AgCoPdSn (Pm) was studied in DFT-PBEsol, where its net magnetization equals 0.32 μ_B/atom.
Within DFT-PBEsol, Cu4In (P-6m2) (on the lattice of Ag4In) is found to have a mean NN distance of 2.594 angstrom and a mean Cu-site bond distance (CN = 12) of 2.841 angstrom.
Within revPBE, PbHfO3 (Amm2) (remark: doubtful: it includes the strain energy of another functional's geometry) is found to have a relative total energy (Pm-3m phase taken as zero) of -25.73 meV atom⁻¹.
CuNi3Al4 (P4/mmm) (on the lattice of PtNi3Al4) was studied in DFT-PBEsol, where its mean NN distance equals 2.506 angstrom and its mean Cu-site bond distance (CN = 14) equals 2.741 angstrom.
Within DFT-PBE, GeSi (I-4m2) (remark: doubtful: it includes the strain energy of another functional's geometry) is found to have a ΔHf of 0.33 eV atom⁻¹.
Within r2SCAN+D4, Ag2InGaTe4 (Fmm2) (+3.6% uniaxial strain along [010]) is found to have an atomic volume of 32.2 Å³/atom.
tausonite (strontium titanium trioxide) (+1% biaxial strain in the (001) plane, other dimensions held) was studied in DFT-PBE, where its wavenumber of the lowest-lying optical phonon at the Brillouin zone centre (negative if imaginary) equals -183.8 cm^-1 and its orientationally averaged electronic relative permittivity εr,∞ equals 6.382. In the lab, unstrained SrTiO3 (cubic perovskite, Pm-3m) shows an electronic permittivity of 5.1 (single crystal, ellipsometry).
Within DFT-PBE, PdNiGe2 (Pmn21) (+1% uniaxial strain along [100]) is found to have an atomic volume of 15.5 Å³/atom.
Within DFT (LDA), MoVTe4 (P-6m2) (remark: doubtful: it includes the strain energy of another functional's geometry) is found to have a ΔHf of -0.29 eV atom⁻¹.
Within SCAN, HfIrSi4Ti2 (Pm) (+2.4% biaxial strain in the (001) plane) is found to have an average DOS within approximately ±0.2 eV of the Fermi level of 0.462 states/eV per atom.
α-titanium was studied in MS2, where its atomic volume equals 17.2 Å³/atom. Measurements on Ti (P63/mmc) find a volume of 17.64 Å³/atom (diffraction).
In2Ga2As3Bi (P3m1) was studied in PET-OMat-S (machine-learned potential) (remark: without LO-TO splitting), where its top zone-centre optical mode equals 220 cm^-1.
Within DFT (LDA), aluminium nitride (+1% uniaxial strain along [1-100]) is found to have a theoretical direct band gap of 4.126 eV. Experimentally, unstrained AlN (2H, P63mc) has a band gap of 6.2 eV (300 K).
As2Ga3P (Imm2) was studied in DFT (LDA), where its ρ_calc equals 5.086 g/cc, its mean NN distance equals 2.369 angstrom, its unit-cell parameter a equals 3.919 angstrom, its b-axis lattice constant equals 11.75 angstrom, its lattice parameter c equals 5.532 angstrom and its mean Ga-site bond distance (CN = 4) equals 2.398 angstrom.
Within DFT-PBEsol, FeCoNi (Imm2) (+0.5% uniaxial strain along [010]) is found to have a unit-cell parameter a of 2.439 angstrom, a b-axis lattice constant of 3.533 angstrom, a lattice parameter c of 7.444 angstrom, a ρ_calc of 8.981 g/cc, a mean NN distance of 2.439 angstrom and a distance from iron to the closest atom in its first coordination shell of 2.439 angstrom.
Within optB88-vdW, scheelite-type NaO4I (I41/a) is found to have a theoretical direct band gap of 1.396 eV.
GaInS3 (R-3) (+0.75% uniaxial strain along [0001]) was studied in DFT-PBE, where its theoretical Eg equals 0.21 eV. In experiments on unstrained GaInS3 (P61), the band gap is 2.73 eV (imaging spectroscopic ellipsometry).
Fe7Pd (Im-3m) was studied in DFT (LDA) (remark: doubtful), where its average DOS within approximately ±0.2 eV of the Fermi level equals 1.194 states/eV per atom and its spin polarisation near the Fermi level equals 4.00 %.
AlAu3GeLa (P2/m) was studied in DFT-PBE, where its ρ_calc equals 11.11 g/cc, its mean NN distance equals 2.802 angstrom, its unit-cell parameter a equals 5.495 angstrom, its b-axis lattice constant equals 4.537 angstrom, its lattice parameter c equals 5.539 angstrom and its ∠(a, c) of the conventional cell equals 116.1 degrees.
Within EAM (force field), CoFe2Ni8Pt (Amm2) (-1.2% uniaxial strain along [001]) is found to have an atomic volume of 11.1 Å³/atom.
Within WC, MgPbSSe (P3m1) is found to have a ΔHf of -0.77 eV atom⁻¹.
CrMoO6 (P4/mmm) was studied in DFT-PBE, where its ΔHf equals -1.46 eV atom⁻¹.
SnC (P63mc) (+2% biaxial strain in the (0001) plane) was studied in GLLB-SC, where its theoretical Eg equals 0.93 eV.
Within rev-vdW-DF2, GeS4Sb2 (R3m) is found to have a theoretical direct band gap of 0.209 eV.
Al4As4InSb (Imm2) (-1.2% uniaxial strain along [100]) was studied in DFT (LDA), where its unit-cell parameter a equals 4.066 angstrom, its b-axis lattice constant equals 4.117 angstrom, its lattice parameter c equals 29.24 angstrom, its ρ_calc equals 4.371 g/cc, its mean NN distance equals 2.486 angstrom and its distance from aluminum to the closest atom in its first coordination shell equals 2.451 angstrom.
InN3Sc2 (Immm) (-3.6% uniaxial strain along [100]) was studied in SevenNet-l3i5 (machine-learned potential), where its atomic volume equals 11.9 Å³/atom.
Li4ScNbN4 (P2/m) (-1% uniaxial strain along [100]) was studied in DFT-PBE, where its theoretical direct band gap equals 1.023 eV.
Within DFT-PBEsol, Al8As5P3 (Pm) (remark: doubtful) is found to have an ε(0) of 11.1.
Within DFT (LDA), Ba2O6TiZr (Fm-3m) (+3% uniaxial strain along [001], other dimensions held) is found to have an electron band mass of 0.59 m0.
Within rVV10, O6SnSr2Zr (Fm-3m) (remark: doubtful) is found to have a reciprocal of the direction-averaged inverse hole effective mass of 1.208 m0.
Within DFT-PBEsol, B2 AuZn (at 5 GPa) is found to have an atomic volume of 14.8 Å³/atom. In experiments on AuZn (Pm-3m) at ambient pressure, the volume is 15.48 Å³/atom (diffraction).
N2TaW (P3m1) (+3% biaxial strain in the (0001) plane) was studied in DFT-PBE, where its atomic volume equals 13.0 Å³/atom.